compound; space group; system; functional; remark; result; observed
ordered HgS0.5Se0.5; P-4m2; +1% isotropic strain within the (001) plane; DFT-PBE; -; "strain energy per atom 0.616 meV per atom; average in-plane normal stress (+ tensile, − compressive) 0.352 GPa"; -
LiBGeO4; I-4; +1.2% biaxial strain in the (001) plane; DFT-PBEsol; -; "strain energy per atom 1.153 meV per atom; average in-plane normal stress (+ tensile, − compressive) 1.557 GPa"; -
yttrium scandium aluminum nitride (YScAlN3); P3m1; -; PET-OMat-S (machine-learned potential); -; lowest optical phonon frequency at Γ (imaginary shown as negative) 139.3 1/cm; -
WRu intermetallic; P4/mmm; -; DFT-PBE; -; "electronic density of states near the Fermi level (within about 0.2 eV) 1.005 states/eV per atom; average electron speed at the Fermi level 5.859 10⁵ m/s"; -
alpha-NaS; -; +3% axial strain in the [11-20] direction; GLLB-SC; -; calculated E_gap 2.05 eV; -
ordered Mg0.5Zn0.5O; R-3m; -; r2SCAN+rVV10; -; E_form -2.31 eV atom⁻¹; -
beta-LiAl; Fd-3m; at 4 GPa; PET-MAD-S 1.6 (machine-learned potential); -; volume per atom 14.7 A^3/atom; -
Ag4Na4Se2TeS; I4mm; -0.8% axial strain in the [100] direction; MACE-MPA-0 (machine-learned potential); -; volume per atom 22.7 A^3/atom; -
tantalum molybdenum nitride (Ta5MoN6); P-6m2; -; vdW-DF-C09; -; calculated E_gap 0.00 eV; -
ordered ZnS0.75Se0.25; Pm; -0.75% axial strain in the [001] direction; HSE06@PBE; -; calculated E_gap 2.95 eV; -
4H-SiC; P63mc; -1.6% biaxial strain in the (11-20) plane; PBE+rVV10L; -; calculated E_gap 2.00 eV; unstrained SiC (4H, P63mc): band gap 3.26 eV (indirect)
lithium tantalum niobium oxide (Li2TaNbO6); C2/m; +2.4% axial strain in the [100] direction; DFT-PBEsol; doubtful; electron effective mass 4.00 mₑ; -
MoPtMn2 intermetallic; F-43m; -; DFT-PBEsol; -; "electronic density of states near the Fermi level (within about 0.2 eV) 1.177 states/eV per atom; average electron speed at the Fermi level 2.460 10⁵ m/s; spin polarization near E_F -12.02 %; largest single-site spin moment (m_max) 3.034 Bohr magnetons"; -
Ge2As2Te5; P3m1; -; PET-OMat-S (machine-learned potential); doubtful: it includes the strain energy of another functional's geometry; E_form -0.03 eV atom⁻¹; -
yttrium gallium vanadium oxide (Y2GaVO7); Cm; -; PET-OMat-S+D3(BJ) (machine-learned potential); -; volume per atom 14.6 A^3/atom; -
InAlBN3; P3m1; -; GW (G0W0@PBE); -; calculated smallest valence-to-conduction band gap at the same k-point 1.946 eV; -
InGaAs2; P3m1; +0.75% biaxial strain in the (11-20) plane; DFT-PBEsol; -; "strain energy per atom 0.929 meV per atom; average in-plane normal stress (+ tensile, − compressive) 0.892 GPa"; -
wurtzite InSb; -; -; DFT-PBE; -; volume per atom 36.1 A^3/atom; InSb (F-43m): volume 34.12 Å³/atom (diffraction)
Hg3S2Se; P3m1; same cell size and shape as Cd3S2Se; PET-OMat-S (machine-learned potential); -; bulk modulus K 53 GPa; -
CrMoO3S3; Pm; -; vdW-DF2; -; calculated smallest valence-to-conduction band gap at the same k-point 0.365 eV; -
ordered Cd0.5Zn0.5O; P-6m2; -; MACE-MPA-0 (machine-learned potential); -; E_form -1.21 eV atom⁻¹; -
wurtzite GaSb; -; relaxed from Cmc2_1; DFT-PBEsol; doubtful: the gap is so narrow that the bands may be crossed or inverted; calculated E_gap 0.07 eV; GaSb (P63mc): band gap 0.84 eV (nanostructure, monochromated valence EELS onset)
barium calcium arsenide (BaCa2As2); Cmc2_1; -; DFT-PBE; -; volume per atom 31.6 A^3/atom; -
magnesium antimonide (Mg3Sb2); P-3m1; -1% isotropic strain within the (11-20) plane; DFT-r2SCAN; -; volume per atom 25.9 A^3/atom; unstrained Mg3Sb2 (P-3m1): volume 26.18 Å³/atom (diffraction)